LaCO (C2/m): theory against experiment

Formation energy
- calculated, r2SCAN+rVV10: -2.148 eV/atom
- calculated, vdW-DF3-opt2: -2.04 eV/atom
- calculated, hybrid DFT (HSE06): -1.997 eV/atom
- calculated, DFT (PBEsol): -1.906 eV/atom
- calculated, r2SCANh: -2.153 eV/atom
- calculated, MACE-MPA-0 (machine-learned potential): -2.048 eV/atom
- calculated, DFT (r2SCAN): -2.127 eV/atom
- lab: -1339 kJ/mol for La2O2C2, or -2.313 eV/atom (formation enthalpy, CO equilibrium pressure over La2O3 + C)